Computed values

With DFT-PBEsol, we obtain for MgIn2Se2Te2 (P1) an atomic volume of 31.2 Å3/atom.

With DFT-PBEsol, we obtain for TaVGa (Imma, No. 74) (+1% isotropic strain within the (100) plane) an atomic volume of 15.0 Å3/atom.

With DFT-r2SCAN, we obtain for Pt2IrAg (Pmmm) an atomic volume of 15.4 Å3/atom.

Calculations on Cu3VO3Te (R3m, No. 160) with PET-OMAD-S (machine-learned potential) yield an atomic volume of 16.0 Å3/atom.

With rVV10, we obtain for TaZrS3Te (P3m1, No. 156) an atomic volume of 23.3 Å3/atom.

Calculations on Au4Sn3GeAs4 (P1, No. 1) with DFT-HSE06 yield an atomic volume of 24.4 Å3/atom.

Calculations on Pt2NiIn (P4/mmm, No. 123) with MS1 yield an atomic volume of 14.9 Å3/atom.

Calculations on Sn2AlNbO6 (Pmm2, No. 25) with r²SCAN+rVV10 yield an atomic volume of 12.5 Å3/atom.

With DFT-PBEsol, we obtain for Y2AlN3 (Immm, No. 71) an atomic volume of 12.5 Å3/atom.

With DFT-r2SCAN, we obtain for NaAuF4 (sodium tetrafluoroaurate) (I4/mcm, No. 140) an atomic volume of 13.7 Å3/atom. Experiment gives it a volume of 13.90 Å³/atom (diffraction).

With DFT-PBEsol, we obtain for BiNbO4 (bismuth niobate) (I41/a, No. 88) an atomic volume of 13.2 Å3/atom. Experiment gives BiNbO4 (P-1) a volume of 13.55 Å³/atom (diffraction).

Calculations on Co4Pd5 (I4/mmm, No. 139) with DFT-PBEsol yield an atomic volume of 13.0 Å3/atom.

With DFT-r2SCAN, we obtain for SrCaW2O8 (I-4) an atomic volume of 13.8 Å3/atom.

With MACE-MPA-0 (machine-learned potential), we obtain for BaLaRuO4 (I4mm) an atomic volume of 15.0 Å3/atom.

With HSE06+D3, we obtain for Al2Te5 (Cmc21, No. 36) (-1% isotropic strain within the (001) plane) an atomic volume of 32.6 Å3/atom.

Calculations on AgCd2AlSe4 (I-42m, No. 121) with PET-MAD-S 1.6 (machine-learned potential) yield an atomic volume of 26.6 Å3/atom.

With r²SCAN+D3(BJ), we obtain for Mg2Zn3Se4Te (R3m, No. 160) (-3.6% [1-100] uniaxial strain) an atomic volume of 24.6 Å3/atom.

With OFR2, we obtain for full-Heusler NbFe2Al (Fm-3m, No. 225) an atomic volume of 12.5 Å3/atom.

With r²SCAN+D3(BJ), we obtain for Hf2TiSe3S3 (P1) (at 3 GPa) an atomic volume of 21.2 Å3/atom.

With SCAN+rVV10, we obtain for CsBaBr3 (I4/mcm, No. 140) an atomic volume of 44.8 Å3/atom.

Calculations on Ti3Mo4 (R3m, No. 160) with DFT-r2SCAN yield an atomic volume of 15.8 Å3/atom.

Calculations on YInGe2O7 (C2) with MACE-MPA-0 (machine-learned potential) yield an atomic volume of 13.9 Å3/atom.

With SevenNet-0 (machine-learned potential), we obtain for YSc2In2N5 (I4/mmm, No. 139) an atomic volume of 12.8 Å3/atom.

With DFT-PBEsol, we obtain for hexagonal cadmium telluride (-0.5% [0001] uniaxial strain) an atomic volume of 34.2 Å3/atom. As measured, unstrained CdTe (F-43m) has a volume of 34.01 Å³/atom (diffraction).

With rSCAN, we obtain for V6PdSb (Pm-3, No. 200) an atomic volume of 14.4 Å3/atom.

Calculations on AgHg2InSe4 (I-42m) with B3PW91 yield an atomic volume of 29.2 Å3/atom.

Calculations on In5Al (C2/m, No. 12) with DFT-HSE06 (remark: doubtful: it relaxed to a cell whose proportions differ from the given one's by over 8%) yield an atomic volume of 25.1 Å3/atom.

Calculations on Pt2CuIn (Pmmm) with AM05 yield an atomic volume of 15.0 Å3/atom.

Calculations on Ba2CdB2O6 (C2/m, No. 12) with SevenNet-0 (machine-learned potential) yield an atomic volume of 14.3 Å3/atom.

With DFT-HSE06, we obtain for Tl2HgSiSe4 (I-42m) an atomic volume of 28.1 Å3/atom.

With DFT-PBEsol, we obtain for Cu2Ge4Sb5As (Cm, No. 8) an atomic volume of 26.4 Å3/atom.

Calculations on Ca3SiF2 (Cmcm, No. 63) with PET-MAD-S 1.6 (machine-learned potential) yield an atomic volume of 21.6 Å3/atom.